DFT results

When orthorhombic B2Ru (-2.4% uniaxial strain along [100]) is calculated with GGA-PBEsol, the calculated band gap is 0.00 eV. As measured, unstrained B2Ru (orthorhombic layered, puckered boron honeycomb, Pmmn) has a band gap of 0 eV (metallic, no gap).